Computed values

[PBE] Nb5Ge3 [I4/mcm]: mean atomic volume = 16.9 A^3/atom
[HSEsol] SmAlO3 [Pnma]: formation enthalpy = -3.55 eV/atom [experiment: formation enthalpy -1790 kJ/mol (perovskite, 298 K)]
[r2SCANh] kieserite-type FeSO4·H2O: incompressibility = 52 GPa [experiment: bulk modulus 45 GPa (high-pressure diffraction)]
[HSE06] orthorhombic Ni3(BO3)2 (nickel orthoborate) [Pnnm, No. 58]: calculated energy band gap = 4.89 eV